DFT results

When Si (Fd-3m) is measured, the smallest direct gap is 3.4 eV (298 K, at Γ). DFT-PBEsol predicts that diamond cubic Si (Fd-3m) has a calculated smallest direct gap of 2.518 eV.

DFT-PBEsol gives Mg6ZnS7 (R-3m) (-1% uniaxial strain along [0001]) a calculated smallest direct gap of 2.241 eV.

When SnO2 (rutile, P42/mnm) is measured, the band gap is 3.7 eV. HSE06@PBE gives SnO2 (C2) a calculated smallest direct gap of 3.854 eV.

revPBE+D3(BJ) gives AuBr (P42/ncm) (-2.25% uniaxial strain along [100]) a calculated smallest direct gap of 1.670 eV.

Experimentally, CdF2 (Fm-3m) at ambient pressure has a smallest direct gap of 8.7 eV. HSE06@PBE predicts that cubic CdF2 (at 4 GPa) has a calculated smallest direct gap of 5.692 eV.

As measured, AgI (F-43m) has a band gap of 2.8 eV (zincblende). GW (G0W0 from PBE) predicts that AgI (F-43m) has a calculated smallest direct gap of 2.362 eV.

Measurements on YNbO4 (monoclinic fergusonite, C2/c) find a band gap of 4.55 eV (powder, UV-vis diffuse reflectance). HSEsol predicts that YNbO4 (P-4m2) has a calculated smallest direct gap of 3.354 eV.

DFT-PBE gives ScCu4In3O8 (C2/m) a calculated smallest direct gap of 0.735 eV.

HSE06@PBE predicts that Mg3F2Br4 (I4/mmm) (+2.4% biaxial strain in the (001) plane) has a calculated smallest direct gap of 4.407 eV.

rev-vdW-DF2 gives In2AlAs2Sb (Imm2) (-2% uniaxial strain along [001]) (remark: doubtful: the gap is so narrow that the bands may be crossed or inverted) a calculated smallest direct gap of 0.076 eV.

Measurements on NiF2 (P42/mnm) find a band gap of 9.0 eV. DFT-PBEsol predicts that rutile NiF2 has a calculated smallest direct gap of 1.110 eV.

DFT-HSE06 gives ThTi2O6 (C2/c) (-0.5% uniaxial strain along [010]) a calculated smallest direct gap of 5.056 eV.

GW (G0W0 from PBE) predicts that H2CdO2 (P-3m1) (-2.4% biaxial strain in the (0001) plane) has a calculated smallest direct gap of 3.860 eV.

PBE0@PBE predicts that CaCO3 (R-3c) (at 5 GPa) has a calculated smallest direct gap of 8.216 eV.

PBE0@PBE predicts that BeZnO2 (P3m1) has a calculated smallest direct gap of 4.694 eV.

DFT-PBE gives ordered Mg0.25Cd0.25Zn0.5O (P3m1) (-2% uniaxial strain along [11-20]) a calculated smallest direct gap of 0.544 eV.

DFT (LDA) predicts that Sr2HfPbO6 (Fm-3m) (on the lattice of Sr2HfFeO6) has a calculated smallest direct gap of 5.126 eV.

r2SCANh+SOC gives ordered Sc0.5Al0.5N (P3m1) (on the lattice of GaAlN2) a calculated smallest direct gap of 4.177 eV.

GW (G0W0 from PBE) gives InGaAlP3 (P3m1) (-2% biaxial strain in the (0001) plane) a calculated smallest direct gap of 2.076 eV.

Measurements on ScN (rock-salt, Fm-3m) find a smallest direct gap of 2.1 eV. DFT-HSE06 gives h-ScN a calculated smallest direct gap of 2.271 eV.

MS2 predicts that GaAl2P2As (P3m1) has a calculated smallest direct gap of 2.112 eV.

HSE06@PBE gives talmessite (Ca2MgH4As2O10) a calculated smallest direct gap of 6.032 eV.

DFT-r2SCAN predicts that ordered Si0.5Ge2.5N4 (Pm) (-1.5% biaxial strain in the (001) plane) has a calculated smallest direct gap of 3.144 eV.

DFT-PBE predicts that Cd3STe2 (I-4m2) has a calculated smallest direct gap of 0.515 eV.

HSE06@PBE gives LaAgO2 (R-3m) (+2% uniaxial strain along [0001], other dimensions held) a calculated smallest direct gap of 4.586 eV.

DFT-PBE gives KYS2 (R-3m) a calculated smallest direct gap of 3.040 eV.

When unstrained ZnO (wurtzite, P63mc) is measured, the band gap is 3.37 eV. GW (G0W0 from PBE) predicts that rock-salt ZnO (Fm-3m) (-3% biaxial strain in the (110) plane, other dimensions held) has a calculated smallest direct gap of 3.443 eV.

DFT-PBE gives ordered Mg0.75Zn0.25O (Pm-3m) (+1% uniaxial strain along [110]) a calculated smallest direct gap of 3.087 eV.

WC predicts that Sc2AlN3 (P-3m1) has a calculated smallest direct gap of 1.806 eV.

DFT (LDA) gives AlB5As6 (Pm) (+3% biaxial strain in the (100) plane) a calculated smallest direct gap of 0.650 eV.

DFT-PBE predicts that tetragonal KNbO3 (+0.8% uniaxial strain along [100]) has a calculated smallest direct gap of 2.336 eV.

DFT-PBEsol gives YSc2Ga3N6 (C2) a calculated smallest direct gap of 1.717 eV.